BaAu2AlGa (P21/m), 2 + 2 superlattice by r2SCAN meta-GGA => calculated Eg 0.00 eV
ordered Hg0.75Zn0.25Se0.25S0.25Te0.5 (P3m1), 3 + 3 superlattice by r2SCAN meta-GGA => calculated Eg 0.00 eV
MnWO4 (P2/c) by HISS (remark: not the ground state) => calculated Eg 3.79 eV
MgLaNdCoCd (Pmmm), 1 + 1 superlattice by HSE06 hybrid DFT => calculated Eg 0.00 eV
Co2FeGa (Fm-3m) by DFT-LDA => calculated Eg 0.00 eV; vs measured: band gap 0 eV (metallic, no gap)
Cd2Mg4S2Te3Se (Cm) by HSEsol => calculated Eg 1.79 eV
PtCu3 (Pm-3m) by AM05 => calculated Eg 0.00 eV; vs measured: band gap 0 eV (ordered L1_2, metallic, no gap)
ordered PtGeTe0.5Se0.5 (P21), 2 + 2 superlattice by r2SCAN0 => calculated Eg 1.28 eV
Sc2IrCo (Fm-3m) by r2SCAN meta-GGA => calculated Eg 0.00 eV
Cd2TaN3 (Cmc21) by HSE06 hybrid DFT => calculated Eg 2.24 eV
chalcopyrite CdSiAs2 (I-42d) by CAM-B3LYP => calculated Eg 3.72 eV; vs measured: band gap 1.6 eV
Y2H2ClI3 (P3m1) by HSE06+D3 => calculated Eg 3.97 eV